| Compound | Symmetry | System | experimental value | Theory | Remark | Result |
|---|---|---|---|---|---|---|
| ordered In0.2Ga0.4Al0.4P | R3m | (11-20) in-plane biaxial strain of -1.5% | - | GFN1-xTB (tight binding) | - | strain energy per atom 4.511 meV atom⁻¹; average in-plane stress (σ_xx + σ_yy)/2 (tensile > 0) -2.148 GPa |
| beta-Ga2O3 | - | - | volume 10.44 Å³/atom (273 K, diffraction) | GFN1-xTB (tight binding) | - | volume per atom 11.2 Å3/atom |
| wurtzite BeO | - | (0001) in-plane biaxial strain of -0.5% | - | r2SCAN meta-GGA | - | strain energy per atom 0.633 meV atom⁻¹; average in-plane stress (σ_xx + σ_yy)/2 (tensile > 0) -2.790 GPa |
| CrHg6 | Fm-3m | - | - | BLYP | doubtful: it includes the strain energy of another functional's geometry | E_f 0.26 eV/atom |
| Ca2In2O5 | Ima2 | - | - | DFT (PBEsol) | - | theoretical direct band gap 1.020 eV |
| Fe6CoPt | P4/mmm | - | - | EAM (force field) | - | bulk modulus B 210 GPa |
| Zr2VCN2 | P-3m1 | - | - | DFT (PBEsol) | doubtful | mean density of states in a window of roughly ±0.2 eV centred on E_F 0.458 states/eV per atom |
| rock-salt BiSe | - | under 1 GPa pressure | - | rSCAN | - | mean density of states in a window of roughly ±0.2 eV centred on E_F 0.738 states/eV per atom; avg. Fermi velocity v_F 10.12 10⁵ m/s |
| MgAl2SnO6 | P-3m1 | (0001) in-plane biaxial strain of -1% | - | HSE06 hybrid DFT | - | theoretical band-gap energy 1.39 eV |
| ordered Sn0.5Si0.5Se2 | C2 | (010) in-plane biaxial strain of -4.5% | - | DFT (PBEsol) | doubtful | reciprocal of the direction-averaged inverse hole effective mass 0.673 mₑ |
| Ti2Ga | P63/mmc | -1% uniaxial strain parallel to [11-20] | - | PW91 | - | mean density of states in a window of roughly ±0.2 eV centred on E_F 1.191 states/eV per atom |
| MgSc2Ga2 | P4/mbm | +1.5% (001) biaxial strain, out-of-plane dimension fixed | - | r2SCAN meta-GGA | - | mean distance to the closest neighbouring atom 2.730 Å; minimum distance from Ga to its nearest neighbors 2.541 Å; distance from Ga to its farthest first-shell neighbor 2.928 Å |
| KCO2 | Pbam | shear strain of +4.5% between the [010] and [001] directions | - | DFT (PBEsol) | - | average electron effective mass 1.46 mₑ |
| ordered Ge0.5Si0.5O2 | P-421m | - | - | DFT-LDA | doubtful: it includes the strain energy of another functional's geometry | E_f -2.52 eV/atom |
| SnC | Fm-3m | - | - | DFT-LDA | - | volume per atom 13.4 Å3/atom |
| Ti2Te3S | - | sheet, -3% biaxial strain in its plane | - | DFT (PBE) | doubtful | WF 4.81 eV |
| ordered In0.5Al0.5GaS3 | Cm | - | - | DFT (PBEsol) | - | minimum distance from Al to its nearest neighbors 2.375 Å; distance from Al to its farthest first-shell neighbor 2.549 Å |
| Pd4Se | P-421c | +0.5% uniaxial strain parallel to [001] | - | DFT (PBEsol) | - | mean density of states in a window of roughly ±0.2 eV centred on E_F 0.459 states/eV per atom; strain energy per atom 0.070 meV atom⁻¹; σ (uniaxial, tension positive) 0.405 GPa |
| CuNiAl3 | P3m1 | - | - | DFT (PBE) | without LO-TO splitting | highest Γ-point phonon frequency 373 cm-1 |
| SnO2 | Cc | - | SnO2 (rutile, P42/mnm): electron mass 0.24 m_e | DFT (PBE) | - | average electron effective mass 0.50 mₑ |
| ordered GaTe0.5S0.5 | P-6m2 | (0001) in-plane biaxial strain of -0.75% | - | PBE+D3(BJ) | - | lowest Γ-point phonon frequency excluding acoustic modes (imaginary reported as negative) 21.74 cm-1 |
| CdCu3S4 | P3m1 | - | - | PET-MAD-S 1.6 (machine-learned potential) | - | C44 13.18 GPa |
| GaTe | - | sheet, +1.5% biaxial strain in its plane | - | PBE+D4 | - | ionization potential (IP) 5.26 eV |
| ordered MoS1.5Se0.5 | P3m1 | - | - | PBE+D3(BJ) | - | E_f -0.92 eV/atom |